Calculated properties

* AlWCN(11-20) surface [P3m1, #156], slab thickness = 7.8 Å: PBE mean distance to the nearest neighbour 1.928 Å, distance between the film's outermost nuclei 6.543 Å, shortest distance between two atoms 1.834 Å
* β-magnesium orthosilicate, Cu(Mg) (site 1 of 3), 1 in every 8 substituted: PBE+U+D3(BJ) net spin moment of the cell 1 μB, largest spin moment on one atom 0.718 μB
* PdNiSi₂(110) surface [Pmm2, #25], slab thickness = 6.8 Å: r²SCAN surface energy 0.91 J/m²
* TiMoRh₃Co₃ [P4mm, #99], Ru(Co) (next to 4 Co, 4 Mo and 4 Rh), 1 in every 12 substituted: PBEsol substitution energy 0.16 eV
* ordered In₀.₅Al₀.₅P₀.₅Sb₀.₅ [Pmm2, #25], Zn(In), 1 in every 8 substituted: PBE lattice constant a 4.143 Å, lattice constant b 4.306 Å, lattice constant c 6.161 Å, mean distance from the doped site to its 4 nearest neighbours 2.556 Å, change in volume per atom -1.713 %
* CaMgMn₃O₈ [Cm, #8]: r²SCAN (remark: doubtful) mean electron effective mass 2.30 electron masses
* BiSi₂NbO₈ [I-4m2, #119]: MACE-MPA-0 (machine-learned potential) formation energy -2.44 eV per atom
* Al₂NP [R3m, #160], Mg(Al) (4-fold site), 1 in every 14 substituted: HSE06 (remark: doubtful) net spin moment of the cell 0.007 μB, largest spin moment on one atom 0.001 μB
* ordered CaZr₀.₅Ti₀.₅O₃ [I4/m, #87]: r2SCAN+D3(BJ) (remark: doubtful) mean electron effective mass 1.02 electron masses
* AgMg₃(0001) surface [P6₃/mmc, #194], slab thickness = 12.2 Å: PBEsol surface energy 0.80 J/m²
* MoVS4 [P-6m2]: rev-vdW-DF2 density of states within about 0.4 eV of the Fermi level 0.320 states/eV per atom, spin polarisation near the Fermi level -15.50 %, largest spin moment on one atom 0.643 μB
* ordered SrHf₀.₅Ti₀.₅O₃(100) surface [I4/m, #87], slab thickness = 8.3 Å: LDA ionization potential 6.46 eV
* Bi₄Sb₂Te₉, neutral Bi(Sb) in a sheet, supercell size: 30 atoms: r2SCAN+D4 ionization potential 5.39 eV
* SnSb₂Se₂Te₂ [R-3m, #166]: r²SCAN lattice constant a 4.258 Å, lattice constant c 38.30 Å
* In₃Al₃SbP₂As₃(10-10) surface [P31m, #157], slab thickness = 12.4 Å: r²SCAN surface energy 0.61 J/m²
* Ca₂AgGe(010) surface [Amm2, #38], slab thickness = 3.9 Å: PBEsol density of states within about 0.2 eV of the Fermi level 0.633 states/eV per atom
* RuIr₆(100) surface [C2/m, #12], slab thickness = 8.5 Å: MACE-MPA-0 (machine-learned potential) surface energy 3.07 J/m²
* rock-salt indium(III) arsenide [Fm-3m, #225]: PBE volume 23.6 Å³ per atom [experiment: InAs (F-43m): volume = 27.79 Å³/atom (diffraction)]
* SrRh₂ [Fd-3m, #227]: PBEsol density of states within about 0.4 eV of the Fermi level 1.242 states/eV per atom
* ordered Cd₀.₆Hg₀.₄Se₀.₂Te₀.₈(100) surface [I-4m2, #119], slab thickness = 9.3 Å: r²SCAN electron affinity 4.23 eV
* ordered In₀.₂₅Ga₀.₂₅Al₀.₅Sb [R3m, #160]: PBEsol bulk modulus 50 GPa
* MgMnGe(100) surface [P4/nmm, #129], slab thickness = 7.8 Å: vdW-DF-C09 net magnetic moment 0.80 μB per atom
* SrAg₂As₂ [I4/mmm, #139]: AM05 density of states within about 0.4 eV of the Fermi level 0.347 states/eV per atom
* Fe3Co2Ni [Cmmm], (100) surface, 3.9 Å film: MACE-MPA-0 (machine-learned potential) surface energy 2.07 J/m²
* β-GaS [P63/mmc], sheet, 4 layers: PBE+D3(BJ) mean electron effective mass 0.50 electron masses
* NbSF₂ [P4/mmm, #123], Ta(Nb), with 25% tantalum: PBEsol density of states within about 0.4 eV of the Fermi level 0.457 states/eV per atom
* RhCu [P-6m2], (11-20) surface, 4.0 Å film: PBE work function 4.45 eV
* ordered Sn₀.₅Ge₀.₂₅Si₀.₂₅(11-20) surface [R3m, #160], H-terminated 4.3 Å slab: LDA ionization potential 4.91 eV
* Ca₂ZnP₂ [I4/mmm, #139], Na(Ca), 1 in every 10 substituted: SevenNet-0 (machine-learned potential) substitution energy 2.05 eV
* YNi₂P₂(100) surface [I4/mmm, #139], slab thickness = 7.7 Å: PBEsol density of states within about 0.2 eV of the Fermi level 0.515 states/eV per atom
* InP [P4/nmm], sheet, 4 layers: LDA (VWN) (remark: doubtful) density of states at the Fermi level 0.249 states/eV per atom
* ordered W₀.₅Mo₀.₅O₂, 2D sheet: PBEsol ionization potential 6.51 eV